Computed values

Formula, Symmetry, System, Functional, Result, measured
Sr2HfSe4 (strontium hafnium selenide), Pbam, on the lattice of Sr2HfS4, PBEsol, calculated lowest direct band-gap energy E_dir 0.559 eV, -
SrInAlTe4 (strontium indium aluminum telluride), P4/nbm, on the lattice of BaInAlTe4, r²SCAN+SOC, calculated lowest direct band-gap energy E_dir 1.169 eV, -
Sc2GaAlN4 (scandium gallium aluminum nitride), I-4, -, r2SCAN, calculated lowest direct band-gap energy E_dir 3.306 eV, -
Be2PN3, Cmc21, at 10 GPa, HSE06, calculated lowest direct band-gap energy E_dir 6.436 eV, -
AuIrSe2 (gold iridium selenide), R-3m, -, LDA, calculated lowest direct band-gap energy E_dir 1.009 eV, -
Ba2AsCl, R-3m, -, PBEsol, calculated lowest direct band-gap energy E_dir 0.981 eV, -
Ca4N2HI, R-3m, -, LDA, calculated lowest direct band-gap energy E_dir 2.228 eV, -
4H-germanium, P63/mmc, +1.2% biaxial strain in the (11-20) plane, HSE12s, calculated lowest direct band-gap energy E_dir 0.536 eV; energy relative to the unstrained structure 3.587 meV atom⁻¹; direction-averaged in-plane stress σ_ip (positive for tension) 2.122 GPa, -
GaAl2N3, P4/nmm, at 20 GPa, HSE06, calculated lowest direct band-gap energy E_dir 4.493 eV, "GaAl2N3 (alloy, P63mc): band gap = 4.87 eV (film, optical transmittance and reflectance)"
YScAl2N4 (yttrium scandium aluminum nitride), C2/m, -, HSE06, calculated lowest direct band-gap energy E_dir 2.837 eV, -
C2MgN2S2, P21/c, -, HSE12s, calculated lowest direct band-gap energy E_dir 4.817 eV, -
MgHgTeSe, Cm, -, mTASK, calculated lowest direct band-gap energy E_dir 1.708 eV, -